When a nanosheet of Zr<sub>2</sub>Se<sub>3</sub>S (#8) (1-layer-thick film) is calculated with PBE+D3(BJ), the average electron effective mass is 0.36 m_0.

We ran PET-MAD-S 1.6 (machine-learned potential) on Co<sub>2</sub>GeSi (#4) and found that its volume is 11.2 Å^3/atom.

When the (010) surface of Al2GeSiO7 (Cm) (3.9 Å film) is calculated with SCAN, the ionization potential is 5.98 eV.

We ran DFT-LDA on ZnHgS<sub>2</sub> (11-20) (#156) (slab thickness = 7.9 Å) (remark: doubtful: it includes the strain energy of another functional's geometry) and found that its surface energy γ is 0.46 J/m^2.

We ran r²SCAN on Ti<sub>2</sub>CN (110) (#123) (slab thickness = 12.9 Å) and found that its surface energy γ is 1.59 J/m^2.

We ran MACE-MPA-0+D3(BJ) (machine-learned potential) on the (110) surface of LaTaO4 (C2/m) (7.7 Å film) and found that its surface energy γ is 0.63 J/m^2.

When ReMo<sub>2</sub> (#69) is calculated with PET-OMat-S (machine-learned potential) (remark: without LO-TO splitting), the highest phonon wavenumber at q = 0 (without LO–TO splitting) is 227 1/cm.

When magnesium hafnate (#148) is calculated with MACE-MPA-0 (machine-learned potential), the C<sub>44</sub> is 65.52 GPa, the ν<sub>H</sub> is 0.281, the longitudinal sound speed in the polycrystalline material is 5.850 km s⁻¹, the polycrystalline transverse sound velocity is 3.230 km s⁻¹ and the Debye temperature from elastic constants is 470.5 K.

When a Te<sub>Sb</sub> center in gallium antimonide (sublattice concentration 1/16) is calculated with GGA-PBEsol, the lattice parameter a is 6.140 angstrom, the mean distance between the dopant and its 4 nearest neighbours is 2.750 angstrom and the change in average atomic volume is 1.404 %.

We ran r²SCAN on a neutral N<sub>C</sub> center in Nb<sub>3</sub>CN<sub>2</sub> (#187) (relative to the pure elements, supercell of 24 atoms) and found that its energy of formation is -2.12 eV.

We ran GGA-PBE on PbSnBa<sub>2</sub>O<sub>6</sub> (#87) and found that its average electron effective mass is 0.33 m_0.

When a neutral Pb<sub>Se</sub> center in Pb<sub>2</sub>SSe (#166) (52-atom supercell) is calculated with GGA-PBEsol, the mean outward displacement of first-shell atoms from the defect site is 0.054 angstrom and the largest atomic shift in the host crystal is 0.059 angstrom.

We ran r²SCAN on the (110) surface of SrCu2Sb2 (P4/nmm) (9.0 Å film) and found that its work function is 4.08 eV.

When chalcopyrite magnesium silicon phosphide is calculated with GGA-PBEsol, the formation enthalpy is -0.42 eV atom⁻¹.

We ran HSE06@PBE on a P<sub>O</sub> center in tetragonal zirconium dioxide (sublattice concentration 1/16) (remark: doubtful) and found that its calculated largest energy gap near the Fermi level is 1.399 eV. When undoped ZrO2 (tetragonal, P42/nmc) is measured, the band gap is 5.8 eV.

When a neutral V<sub>Si</sub> center (site 5 of 6) in GeC<sub>3</sub>Si<sub>6</sub> (#8) (relative to the pure elements, supercell of 30 atoms) is calculated with PET-OMat-S (machine-learned potential), the energy of formation is 1.51 eV.

We ran GGA-PBEsol on the (010) surface of marcasite-type RuTe2 (Pnnm) (9.6 Å film) and found that its work function is 4.73 eV.

We ran optB88-vdW on a neutral H<sub>i</sub> center in graphite (carbon) (#194) (36-atom supercell) (remark: doubtful: the moment doesn't fit the electron count, so bands are partly filled on this k-mesh) and found that its cell spin magnetic moment is 0.750 Bohr magnetons and its highest spin magnetic moment among all atomic sites is 0.115 Bohr magnetons.

We ran TPSS on the (100) surface of CdHgTe2 (Pmn21) (4.6 Å film) and found that its ionization potential is 5.35 eV.

When an Al<sub>Ge</sub> center (site 2 of 5) in WGeSi (#8) (sublattice concentration 1/15) is calculated with GGA-PBE, the density of states within about 0.4 eV of the Fermi energy is 0.215 states/eV per atom.

When the (11-20) surface of ferroelectric LiNbO3 (R3c) (10.4 Å film) is calculated with GGA-PBE, the electron affinity χ is 3.51 eV. In the lab, LiNbO3 (R3c) shows an electron affinity of 1.5 eV.

When m-hafnia (010) (slab thickness = 7.8 Å) is calculated with HSE06@PBE, the calculated min. direct gap is 3.362 eV. Experiment gives bulk HfO2 (monoclinic, P21/c) a smallest direct gap of 5.61 eV (powder, 300 K, diffuse reflectance).

When Pt<sub>2</sub>HfSSe<sub>5</sub> (#8) is calculated with PET-OMat-S+D3(BJ) (machine-learned potential), the formation enthalpy is -0.70 eV atom⁻¹.

We ran MACE-MPA-0 (machine-learned potential) on SnSiC<sub>2</sub> (#115) and found that its Voigt–Reuss–Hill shear modulus is 84.54 GPa, its E<sub>Hill</sub> is 213.8 GPa, its highest Γ-point phonon frequency of the simulation cell is 692.9 1/cm, its mixing enthalpy with respect to F-43m SiC and F-43m SnC is 64.57 meV per atom, its ν<sub>H</sub> is 0.265 and its longitudinal sound speed in the polycrystalline material is 7.037 km s⁻¹.

We ran RPBE on AlGaNP (#156) (remark: doubtful: it includes the strain energy of another functional's geometry) and found that its formation enthalpy is -0.38 eV atom⁻¹.

We ran revTPSS on an O<sub>F</sub> center (site 5 of 5) in Zr<sub>2</sub>CoNaF<sub>11</sub> (#12) (9.09% O substitution) and found that its cell spin magnetic moment is 4 Bohr magnetons and its highest spin magnetic moment among all atomic sites is 3.103 Bohr magnetons.

When a neutral V<sub>Hf</sub> center in vacancy-ordered double perovskite cesium hafnium iodide (relative to the pure elements, supercell of 36 atoms) is calculated with GGA-PBE, the energy of formation is 6.91 eV.

When Co6Pd (C2/m) is calculated with vdW-DF-C09, the magnetization M is 1.47 μB per atom.

When a neutral Se<sub>S</sub> center in WTaSSe<sub>3</sub> (#156) (24-atom supercell) is calculated with r²SCAN+D3(BJ), the density of states within about 0.4 eV of the Fermi energy is 0.336 states/eV per atom.

When ZnMn (110) (#221) (slab thickness = 6.2 Å) is calculated with GGA-PBEsol, the magnetization M is 1.65 μB per atom.

When a Cl<sub>C</sub> center (site 1 of 2) in epsilon-Fe2N-type ditungsten carbide (sublattice concentration 1/9) is calculated with r²SCAN, the lattice parameter a is 5.367 angstrom, the lattice parameter c is 4.707 angstrom, the mean distance between the dopant and its 6 nearest neighbours is 2.364 angstrom and the change in average atomic volume is 4.204 %.

When Sn<sub>2</sub>Mn<sub>6</sub>YSi<sub>2</sub>Ge<sub>2</sub> (#191) is calculated with GGA-PBEsol (remark: doubtful: it includes the strain energy of another functional's geometry), the formation enthalpy is -0.29 eV atom⁻¹.